First-principles data

AlPt3 (space group Pm-3m), +1.6% isotropic strain within the (110) plane / HSE06 hybrid DFT / volume per atom 14.9 Å3/atom
ordered Mg0.5Zn0.5S (space group P-4m2), -0.75% isotropic strain within the (001) plane / vdW-DF3-opt2 / volume per atom 21.0 Å3/atom
beta′-AgZn (space group Pm-3m) / AM05 / volume per atom 15.2 Å3/atom [lab value: volume 15.72 Å³/atom (diffraction)]
Al5As5InSb (space group Cm) / HSE06 hybrid DFT / volume per atom 24.7 Å3/atom
Pt3AgNi4 (space group P2/m) / PET-OMat-S (machine-learned potential) / volume per atom 13.6 Å3/atom
AsBiHgSe (space group R3m) / GGA-PBEsol / volume per atom 32.1 Å3/atom
AgCu3In2 (space group Amm2) / PET-OMAD-S (machine-learned potential) / volume per atom 15.5 Å3/atom
D019 Ir3W (space group P63/mmc) / PET-OMat-S (machine-learned potential) / volume per atom 14.7 Å3/atom [lab value: volume 14.35 Å³/atom (diffraction)]
CoRu2W (space group R-3m) / GGA-PBEsol / volume per atom 13.4 Å3/atom
Mn2IrCo2PdGa2 (space group P-4m2) / GGA-PBEsol / volume per atom 12.7 Å3/atom
NO3Sr2Ta (space group Immm), under 2 GPa / GGA-PBEsol / volume per atom 14.4 Å3/atom
Co3NiSi4Zr4 (space group Pm) / GGA-PBEsol / volume per atom 14.4 Å3/atom
CrI3Rb (space group C2/m) / HSE06 hybrid DFT / volume per atom 40.9 Å3/atom [lab value: CrI3Rb (C2): volume 37.65 Å³/atom (diffraction)]
In5MgO8 (space group F-43m) / MACE-MPA-0 (machine-learned potential) / volume per atom 13.9 Å3/atom
GeIn4Sc5 (space group P4/mmm), -1.5% isotropic strain within the (110) plane / PET-OMat-S (machine-learned potential) / volume per atom 21.5 Å3/atom
BiCs4O5Sb (space group Cm) / GGA-PBEsol / volume per atom 27.1 Å3/atom
AlCoPtTi (space group Pmma), +1.5% axial strain in the [010] direction / EAM (force field) / volume per atom 14.7 Å3/atom
Mo3Pt5 (space group Pmm2), +2.4% axial strain in the [100] direction / MEAM (force field) / volume per atom 15.0 Å3/atom
Ba2PrRuO6 (space group P4/mmm), +3% uniaxial strain along [100] / GGA-PBEsol (remark: doubtful: the run may have ended in a false, metastable or unconverged electronic or spin state) / volume per atom 14.6 Å3/atom
Zr2IrGa3 (space group R-3m) / PET-OMat-S (machine-learned potential) / volume per atom 17.1 Å3/atom
CdHg3Zn4Se8 (space group P3m1), -0.8% biaxial strain in the (10-10) plane / HSE06 hybrid DFT / volume per atom 26.0 Å3/atom
SrCa4MgSe6 (space group C2/m) / SevenNet-0+D3(BJ) (machine-learned potential) / volume per atom 25.1 Å3/atom
cubic antiperovskite Ba3OSn, under 4 GPa / N12 / volume per atom 29.1 Å3/atom [lab value: Ba3OSn (Pm-3m) at ambient pressure: volume 32.34 Å³/atom (diffraction)]
Ni4UZn (space group F-43m), +2.4% isotropic strain within the (001) plane / r²SCAN+SOC / volume per atom 13.3 Å3/atom
HgIn4Sb4Te (space group R3m) / GGA-PBEsol / volume per atom 34.7 Å3/atom
rock salt gallium(II) telluride (space group Fm-3m) / r2SCAN meta-GGA / volume per atom 25.2 Å3/atom [lab value: GaTe (C2/m): volume 29.94 Å³/atom (diffraction)]
Ca2Ag2ZrSe4S (space group Cm) / GGA-PBEsol / volume per atom 22.6 Å3/atom
C3Ge6Si5 (space group Cm), under 4 GPa / GGA-PBEsol / volume per atom 16.1 Å3/atom
sodium hexafluoroplatinate(IV) (space group P-3m1) / GGA-PBEsol / volume per atom 12.5 Å3/atom
Ga2HfMg2Rh2Zr (space group Fmm2) / r2SCAN meta-GGA / volume per atom 17.3 Å3/atom
F2H4LuSc (space group I4/mmm) / r2SCAN meta-GGA / volume per atom 16.5 Å3/atom
AsBa2Ge2P3 (space group C2), +0.8% axial strain in the [001] direction / vdW-DF-C09 / volume per atom 26.0 Å3/atom